Calculated properties

DFT-PBEsol run on Ga₂AlInS₆ (space group Cm), +1.5% strain along [010], no Poisson relaxation finished: effective mass of electrons = 0.17 m0
DFT-PBEsol run on beta-NaS finished: formation energy from the elements = -0.85 eV per atom; vs measured: formation enthalpy = -398 kJ/mol for Na2S2 (powder, 298.15 K, experimental value quoted from the National Bureau of Standards tables)
PET-MAD-S 1.6 (machine-learned potential) run on ScYSi₂O₇ (space group C2), uniaxial strain ∥ [100]: +1% finished: volume per atom = 12.2 A^3/atom
DFT-PBE run on NbTaK₂O₆ (space group R3m) finished: calculated direct band gap = 2.351 eV
DFT (r2SCAN) run on Mg₂PH (space group P6̄m2), at a pressure of 6 GPa finished: volume per atom = 17.5 A^3/atom
SevenNet-0 (machine-learned potential) run on RuIrCo (space group P3m1), at 6 GPa finished: volume per atom = 13.0 A^3/atom
PET-OMAD-S (machine-learned potential) run on Hg₃MgS₂Se₂ (space group P3m1) finished: bulk modulus K = 52 GPa
DFT (r2SCAN) run on SnSi₂O₆ (space group C2), in the GeSi₂O₆ lattice finished: effective mass of electrons = 0.54 m0
DFT-PBEsol run on Ag₂LiCl₆ (space group P321) finished: volume per atom = 21.3 A^3/atom
HSE06@PBE run on Cd₂SSe (space group P3m1), uniaxial strain ∥ [0001]: +0.75% finished: calculated direct band gap = 1.444 eV
GFN1-xTB (tight binding) run on GaIn₃N₄ (space group Cm), ordered Cm structure with 46% unlike-atom pairs finished: volume per atom = 16.1 A^3/atom
PET-OMat-S (machine-learned potential) run on MoW₂O₉ (space group Cmmm) finished: volume per atom = 15.5 A^3/atom
DFT (LDA) run on B₃P₂As (space group I4̄m2) finished: directionally averaged hole effective mass (harmonic mean) = 0.265 m0
DFT-PBEsol run on ZrSiO₄ (space group P2₁/c) finished: volume per atom = 10.0 A^3/atom; vs measured: ZrSiO4 (I41/amd): volume = 10.94 Å³/atom (diffraction)
DFT-PBE run on WVS4 (space group Cmmm) finished: magnetization M = 0.08 μB per atom
MACE-MPA-0 (machine-learned potential) run on ZrCoLu₂O₆ (space group Fm3̄m) finished: lowest zone-centre optic mode frequency (negative when imaginary) = -343.3 cm-1
GFN1-xTB (tight binding) run on hcp Pt (space group P6₃/mmc) (remark: doubtful: it relaxed to a cell whose proportions differ from the given one's by over 8%; without LO-TO splitting) finished: ω_max(Γ) = 112 cm-1
vdW-DF-cx run on MoWSe₄ (space group P6̄m2) (remark: without LO-TO splitting) finished: ω_max(Γ) = 346 cm-1
DFT-PBE run on Na2CaNI (space group P4/mmm) finished: lowest zone-centre optic mode frequency (negative when imaginary) = 61.44 cm-1
PBEsol+D3(BJ) run on Mg3CdZn2O6 (space group P3m1) finished: calculated direct band gap = 0.878 eV
DFT-PBE run on Ga₂InAs₃ (space group Imm2) finished: volume per atom = 25.6 A^3/atom
PBE+D3(BJ) run on GeS₂ (space group P4₂/nmc) finished: formation energy from the elements = -0.41 eV per atom; vs measured: GeS2 (phase not stated): formation enthalpy = -125.4 kJ/mol (298 K)
MACE-MPA-0 (machine-learned potential) run on B₂Al₂N₃P (space group Pm) (remark: without LO-TO splitting) finished: ω_max(Γ) = 683 cm-1
DFT-PBEsol run on CuAuZr₂Hf₂ (space group C2/m) finished: smallest first-neighbour distance of zirconium = 2.851 angstrom, longest center-to-vertex distance in the Zr coordination polyhedron = 3.279 angstrom